{"compound": "scheelite holmium vanadate", "method": "HSE", "remark": "4f levels left out", "calculated energy gap [eV]": 4.32, "measured": "HoVO4 (I41/amd): band gap 3.79 eV (optical absorption)"}
{"compound": "trigonal lutetium(III) hydride", "method": "HSE", "calculated energy gap [eV]": 0.00}
{"compound": "Cr2O5", "space_group": "P-1", "method": "r2SCAN+U+rVV10", "calculated energy gap [eV]": 0.94}
{"compound": "TlGdBeF6", "space_group": "P21/m, no. 11", "method": "r²SCAN", "calculated energy gap [eV]": 5.41}
{"compound": "BaSc2Si3O10", "space_group": "P21/m, no. 11", "method": "GW (G₀W₀@r2SCAN)", "calculated energy gap [eV]": 8.31}
{"compound": "AgCu2AsS4", "space_group": "I-42m", "method": "HSE", "calculated energy gap [eV]": 1.21}
{"compound": "ZrPoS", "space_group": "P3m1", "method": "HSE", "calculated energy gap [eV]": 0.00}
{"compound": "CrIr4Ga3", "space_group": "P4/mmm, no. 123", "method": "r²SCAN", "calculated energy gap [eV]": 0.00}
{"compound": "Ni5O8", "space_group": "C2/m, no. 12", "method": "GW (G₀W₀@r2SCAN)", "calculated energy gap [eV]": 1.31}
{"compound": "magnesium carbodiimide", "space_group": "Pnma, no. 62", "method": "r²SCAN", "calculated energy gap [eV]": 4.91}
{"compound": "Sc3AsSe2", "space_group": "Immm, no. 71", "method": "HSE", "calculated energy gap [eV]": 0.00}
{"compound": "K2Tl(CO3)2", "space_group": "C2/m, no. 12", "method": "r²SCAN", "calculated energy gap [eV]": 0.00}
{"compound": "lead diselenide", "space_group": "C2/m, no. 12", "method": "HSE", "calculated energy gap [eV]": 1.04}
{"compound": "CdIrF6", "space_group": "R-3, no. 148", "method": "HSE", "calculated energy gap [eV]": 2.08}
{"compound": "RhSe", "space_group": "Cmcm, no. 63", "method": "HSE", "calculated energy gap [eV]": 0.00}
{"compound": "CuPdS6", "space_group": "P-1", "method": "HSE", "calculated energy gap [eV]": 0.00}